We ran rev-vdW-DF2 on MoReSe₄ [Cm, no. 8] and found that its shortest Re–neighbor distance in the first coordination shell is 2.501 Å and its distance from rhenium to the furthest atom in its first coordination sphere is 2.546 Å.

We ran DFT (PBE) on a sheet of Sn₂S₃Se (remark: doubtful) and found that its E_vac − E_VBM is 6.3 eV.

We ran HSE06 hybrid DFT on nickel hexathiohypodiphosphate (NiPS₃) [C2/m, no. 12] (+1% biaxial strain parallel to (001), zero out-of-plane strain) and found that its calculated bandgap is 2.7 eV. Measurements on unstrained NiPS3 (monoclinic, C2/m) find a band gap of 1.6 eV (approximate).

We ran DFT (PBEsol) on NbAl₂ [I4/mmm, no. 139] (lattice fixed to that of MoAl₂) and found that its average distance from each atom to its closest neighbor is 2.682 Å and its average distance from the Nb site to its 14 nearest neighbors is 2.888 Å.

When FeCoPtNi [Pmmm, no. 47] (uniaxial strain ε = +1.6% along [001]) is calculated with DFT (PBEsol), the magnetic moment is 1.4 μB/atom. Measurements on unstrained Fe0.25Co0.25Ni0.25Pt0.25 (alloy, Fm-3m) find a saturation moment per atom of 1.456 μB (50 K, isothermal magnetization curve).

We ran r2SCAN meta-GGA on SrAuMnAs₂ [I4̄m2, no. 119] and found that its formation energy is -0.7 eV atom⁻¹.

We ran PBE+D3(BJ) on W₂TaReS₈ [P6̄m2, no. 187] and found that its atomic volume is 18 Å³ per atom.

When zinc blende indium monoantimonide [F4̄3m, no. 216] (uniaxial strain ε = -1% along [110]) is calculated with PBE+D3, the atomic volume is 36 Å³ per atom. In the lab, unstrained InSb (F-43m) shows a volume of 34.12 Å³/atom (diffraction).

We ran r2SCAN meta-GGA on InB₅N₆ [Cm, no. 8] and found that its density is 4.446 g/cm³, its average distance from each atom to its closest neighbor is 1.539 Å, its a-axis length is 11.67 Å, its cell length b is 2.610 Å, its c lattice constant is 6.231 Å and its angle β between the conventional lattice vectors a and c is 95.65 deg.

When gallium monoarsenide (GaAs) [P6₃/mmc, no. 194] is calculated with DFT (PBEsol), the atomic volume is 19 Å³ per atom. When GaAs (F-43m) is measured, the volume is 22.59 Å³/atom (diffraction).

We ran PET-OMat-S (machine-learned potential) on ZrWHf₂N₄ [P3̄m1, no. 164] and found that its bulk modulus B0 is 254 GPa.

When Pb₂SSe [R3̄m, no. 166] is calculated with DFT (PBEsol), the calculated bandgap is 0.2 eV. Measurements on PbS0.5Se0.5 (alloy, Fm-3m) find a band gap of 0.33 eV (300 K).

We ran HSE06@PBE on MgCdSe2 [P63mc] and found that its calculated bandgap is 2.1 eV.

We ran DFT-LDA on Cu2GaAlS4 [I-4] and found that its formation energy is -0.8 eV atom⁻¹.

When TiHfO₄ [F4̄3m, no. 216] is calculated with DFT (PBEsol), the atomic volume is 27 Å³ per atom.

We ran HSE06@PBE on HfGeO4 [I-4m2] (on the lattice of HfSiO4) and found that its calculated minimum direct energy gap is 6.380 eV.

When CuGaAsCl [I2₁2₁2₁, no. 24] is calculated with DFT (PBE) (remark: without LO-TO splitting), the highest Γ-point phonon frequency is 291 cm^-1.

When TaNbW₂Se₈ [Pmm2, no. 25] (+1.6% (010) biaxial strain) is calculated with rev-vdW-DF2, the distance from tantalum to the furthest atom in its first coordination sphere is 2.606 Å and the relative change in the (010) interplanar spacing is -0.619 %.

We ran DFT (PBE) on In₅GaP₆ [Cm, no. 8] and found that its density is 4.512 g/cm³, its average distance from each atom to its closest neighbor is 2.498 Å, its a-axis length is 7.203 Å, its cell length b is 12.48 Å, its c lattice constant is 7.202 Å and its angle β between the conventional lattice vectors a and c is 109.4 deg.

We ran GFN1-xTB (tight binding) on Ge₅Si₃ [R3m, no. 160] (-1.5% (0001) biaxial strain) (remark: doubtful: the gap is so narrow that the bands may be crossed or inverted) and found that its calculated minimum direct energy gap is 0.469 eV.

When Na₁₂Au₂CuAgO₈ [Amm2, no. 38] (-1% (001) biaxial strain) is calculated with PET-OMat-S (machine-learned potential), the strain energy per atom is 1.085 meV atom⁻¹ and the average in-plane stress (tensile positive) is -0.954 GPa.

We ran r2SCAN meta-GGA on α-BIBO (uniaxial strain ε = -2.4% along [001]) (remark: without LO-TO splitting) and found that its highest Γ-point phonon frequency is 1481 cm^-1. As measured, unstrained BiB3O6 (C2) has a highest zone-centre phonon of 1484 cm⁻¹ (single crystal, 300 K, polarized infrared reflectivity).

When SnSi₃O₈ [C2/m, no. 12] (+0.5% (100) biaxial strain) is calculated with SevenNet-0 (machine-learned potential), the strain energy per atom is 0.670 meV atom⁻¹ and the average in-plane stress (tensile positive) is 2.388 GPa.

When AgCuS [Cmcm] is calculated with DFT-LDA (remark: doubtful), the shear modulus (VRH average) is 19.45 GPa, the Young's modulus (Voigt–Reuss–Hill average) is 52.91 GPa, the ν (Hill average) is 0.360, the longitudinal wave velocity of the polycrystalline aggregate is 3.663 km s⁻¹, the transverse sound velocity vt of the polycrystalline aggregate is 1.712 km s⁻¹ and the θD from the mean sound velocity is 223.3 K.